DFT results

crystal & space group & case & functional & remark & result & experimental value \\
\hline
Fe$_{2}$AgMg$_{3}$ & P4/mmm & - & GGA-PBEsol & - & aggregate shear-wave velocity V$_{S}$ 2.959 km s⁻¹; Debye temperature derived from elastic moduli 392.1 K & - \\
Rh$_{6}$PdCu & C2/m & +1.5% equibiaxial strain in (001) & r²SCAN & - & mean density of states in a window of roughly ±0.4 eV centred on E$_{F}$ 1.333 states/eV per atom; E(ε) − E(0) 7.655 meV atom⁻¹; average of the two in-plane principal stresses (tension taken as positive) 5.818 GPa & - \\
Ta$_{3}$NbN$_{4}$ & Imm2 & +1% equibiaxial strain in (010) & DFT-LDA & - & mean density of states in a window of roughly ±0.2 eV centred on E$_{F}$ 0.058 states/eV per atom & - \\
CaPbHgO$_{2}$Cl$_{2}$ & Cm & - & WC & doubtful & m$_{h}$* (harmonic average over directions) 1.563 m0 & - \\
BaSrHgGe & F-43m & - & GGA-PBEsol & without LO-TO splitting & top zone-centre optical mode 106 cm⁻¹ & - \\
FeRh$_{2}$Al & P4/mmm & - & WC & doubtful: it includes the strain energy of another functional's geometry & heat of formation -0.54 eV/atom & - \\
tin(II) sulfide & P2$_{1}$/m & - & GGA-PBEsol & - & theoretical energy gap 0.23 eV & SnS (orthorhombic distorted rocksalt): band gap 1.1 eV \\
Bi$_{5}$GeS$_{5}$ & C2/m & - & DFT-LDA & - & mean density of states in a window of roughly ±0.4 eV centred on E$_{F}$ 0.358 states/eV per atom & - \\
NbW$_{2}$Al & P4/mmm & P4/mmm-ordered, unlike-pair fraction 33% & r2SCAN+SOC & - & mean density of states in a window of roughly ±0.4 eV centred on E$_{F}$ 0.639 states/eV per atom; energy difference ΔE with respect to the I4/mmm ordered configuration -74.76 meV atom⁻¹ & - \\
Cu$_{7}$In & Fm-3m & - & r²SCAN & - & cell length a 7.405 Å; density 9.155 g/cc; mean NN distance 2.618 Å & - \\
TaMnIr6 & P4/mmm & spins 120° spiral & GGA-PBEsol & - & mean NN distance 2.689 Å & - \\
lead(II) telluride & P6$_{3}$/mmc & - & GGA-PBEsol & without LO-TO splitting & top zone-centre optical mode 106 cm⁻¹ & PbTe (Fm-3m): highest zone-centre phonon 31.69 cm⁻¹ (300 K, zone-centre TO phonon) \\
SiH$_{3}$BrClF & Pnma & - & HISS & doubtful & m$_{h}$* (harmonic average over directions) 3.505 m0 & - \\
B$_{2}$AsP & P-4m2 & - & GFN1-xTB (tight binding) & - & second-order elastic constant C$_{13}$ 91.07 GPa; second-order elastic constant C$_{33}$ 295.4 GPa; second-order elastic constant C$_{44}$ 155.4 GPa; VRH Poisson's ratio 0.177; estimated Vickers hardness (empirical correlation) 19.90 GPa; polycrystalline P-wave velocity 8.906 km s⁻¹ & - \\
Hf$_{6}$MoCu & Pmmm & in the Ti$_{6}$MoCu lattice & GGA-PBEsol & - & mean density of states in a window of roughly ±0.2 eV centred on E$_{F}$ 0.818 states/eV per atom; arithmetic mean of the Voigt and Reuss shear moduli 82.72 GPa; VRH Young's modulus 223.9 GPa; VRH Poisson's ratio 0.354; polycrystalline P-wave velocity 4.721 km s⁻¹; aggregate shear-wave velocity V$_{S}$ 2.247 km s⁻¹ & - \\
RuCuZn2 & P4/mmm & - & PET-OMAD-S (machine-learned potential) & - & min. optical phonon freq. at Γ (imag. as negative) 119.3 cm⁻¹ & - \\